First-principles data

## MoW5(010) surface (Cmmm), 9.0 Å film
GGA-PBE results
work function: 4.79 eV

## Si2CGe(110) surface (I-42d), 3.5 Å film
r²SCAN results
electron affinity χ: 4.25 eV

## TiGeO4(010) surface (Cmmm), 13.0 Å film
rigid-ion Morse (force field) results
γ_surf: 1.71 J m⁻²

## ordered CuAl0.5Ga0.5Se2 (I-4), selenium-site bismuth (BiSe), 1 in 16
PBE+D3(BJ) results
remark: doubtful
total spin magnetic moment of the cell: 0.111 μ_B
maximum site-projected spin moment: 0.051 μ_B

## RbO3Cl(11-20) surface (R3m), 6.1 Å film
GGA-PBEsol results
electron affinity χ: 1.37 eV

## WMo2Hf3N6 (P-62m)
GGA-PBEsol results
near-Fermi-level density of states (DOS, window half-width ≈ 0.4 eV): 0.485 states/eV per atom
excess enthalpy over a mechanical mixture of P-6m2 HfWN2 and P-6m2 HfMoN2: -1.866 meV/atom

## ordered Mg0.5Cd0.5Te (P3m1)
PBE0@PBE results
calculated bandgap: 2.80 eV

## ordered Ga0.5Al0.5P0.5Sb0.5(11-20) surface (P3m1), 8.3 Å film
PET-OMAD-S (machine-learned potential) results
γ_surf: 0.48 J m⁻²

## ordered BiSbTe2.5Se0.5, 2D slab
GGA-PBE results
remark: doubtful
electron affinity χ: 4.40 eV

## NbTaTiN3 (Pmm2), neutral tantalum vacancy (VTa), 24-atom cell, from the pure elements
GGA-PBEsol results
formation energy: 3.00 eV

## PtGeO3 (Cc)
GGA-PBEsol results
lowest q = 0 optical phonon frequency ν_opt (minus sign if imaginary): 91.63 1/cm

## Ge3C (P3m1), (11-20) surface, 9.0 Å film
GGA-PBEsol results
γ_surf: 0.50 J m⁻²

## VSSe (P3m1), sheet, 4 layers
PBE+D3(BJ) results
average nearest-neighbour interatomic distance: 2.382 Å
height difference Δz between the highest and lowest atoms: 20.48 Å
average interlayer distance d: 5.805 Å

## Al2GaScP4 (P4/mmm)
WC results
near-Fermi-level density of states (DOS, window half-width ≈ 0.2 eV): 0.286 states/eV per atom

## ordered Mg0.4Cd0.2Hg0.4S0.4Te0.6(010) surface (Cm), 6.5 Å film
HSE results
valence band maximum below the vacuum level: 5.98 eV

## Ge7C (P-43m)
GFN1-xTB (tight binding) results
calculated Vickers hardness (empirical relation): 5.468 GPa
longitudinal sound speed in the polycrystalline material: 5.098 km/s
aggregate shear-wave velocity VS: 2.670 km/s
Debye temperature from elastic wave velocities: 320.9 K

## M'-dysprosium tantalate
PBEsol+U results
remark: not the ground state
maximum site-projected spin moment: 4.937 μ_B

## monoclinic zirconium dioxide(010) surface, 10.4 Å film
GGA-PBE results
remark: doubtful: it includes the strain energy of another functional's geometry
γ_surf: 2.31 J m⁻²
experiment: ZrO2 (monoclinic, P21/c): mean surface energy 3.4 J/m² (surface enthalpy, anhydrous surface, averaged over facets, calorimetry on nanoparticles)

## In2GaPAs2 (P3m1)
PET-OMat-S (machine-learned potential) results
Hill shear modulus: 28.69 GPa
Young's modulus (Voigt–Reuss–Hill average): 73.01 GPa
elastic stiffness c11: 93.81 GPa
elastic stiffness c12: 33.88 GPa
elastic stiffness c13: 29.05 GPa
elastic stiffness c33: 109.9 GPa

## YAuGe (P63mc), (11-20) surface, 8.9 Å film
r²SCAN results
remark: doubtful: it includes the strain energy of another functional's geometry
γ_surf: 1.40 J m⁻²

## Al6Cu2NiCo (P3m1), neutral aluminum vacancy (VAl) (next to 3 Cu and 3 Ni), 30-atom cell
r²SCAN results
near-Fermi-level density of states (DOS, window half-width ≈ 0.4 eV): 0.282 states/eV per atom

## antimony triselenide (Pnma), 2D slab, 4 layers
HSE06@PBE results
valence band maximum below the vacuum level: 5.28 eV
experiment: Sb2Se3 (orthorhombic, Pbnm setting, Pnma): ionisation energy 5.13 eV ((100) face, XPS valence band edge and secondary electron cut-off)

## niobium phosphide(110) surface (I4_1md), 8.2 Å film
PET-OMAD-S (machine-learned potential) results
γ_surf: 2.38 J m⁻²

## sodium ferrite (C2/m), sodium-site zinc (ZnNa), 1 in 8
r²SCAN results
remark: doubtful: it includes the strain energy of another functional's geometry
substitution energy: 1.51 eV

## ZrWSi2(010) surface (Pmc2_1), 10.0 Å film
r²SCAN results
work function: 3.46 eV

## Hf4AlNbC6 (C2)
GGA-PBE results
average bond length from Hf to its 6 closest atoms: 2.296 Å
average bond length from Al to its 6 closest atoms: 2.279 Å

## KCd4P3 (R-3m), neutral P vacancy (4-fold site), under -3% of biaxial strain in the (0001) plane, 32-atom cell
r2SCAN+D3(BJ) results
remark: doubtful
total spin magnetic moment of the cell: 0.333 μ_B
maximum site-projected spin moment: 0.016 μ_B

## iron(III) oxide(10-11) surface (R-3c), 7.8 Å film
HSE results
maximum site-projected spin moment: 2.478 μ_B

## TiZrMoHfO8 (P2)
GGA-PBEsol results
formation energy from the elements: -2.97 eV/atom

## Nb3TaPN3 (Pm), neutral phosphorus-on-nitrogen antisite defect (PN) (site 1 of 3), 32-atom cell, from the pure elements
GGA-PBEsol results
formation energy: 1.17 eV

## In2Ga2As3Sb (R3m)
GGA-PBEsol results
elastic stiffness c44: 25.93 GPa
VRH Poisson's ratio: 0.281
calculated Vickers hardness (empirical relation): 4.410 GPa
longitudinal sound speed in the polycrystalline material: 4.166 km/s
aggregate shear-wave velocity VS: 2.301 km/s
Debye temperature from elastic wave velocities: 254.7 K

## Al2Mg, film with its surfaces parallel to the (11-20) planes, about 7 Å thick ({110} on the underlying cubic axes), with Cd for the outermost Al
LDA results
average nearest-neighbour interatomic distance: 2.868 Å
height difference Δz between the highest and lowest atoms: 6.370 Å
first-neighbor distance from a substitutional site to the film's host atoms: 2.871 Å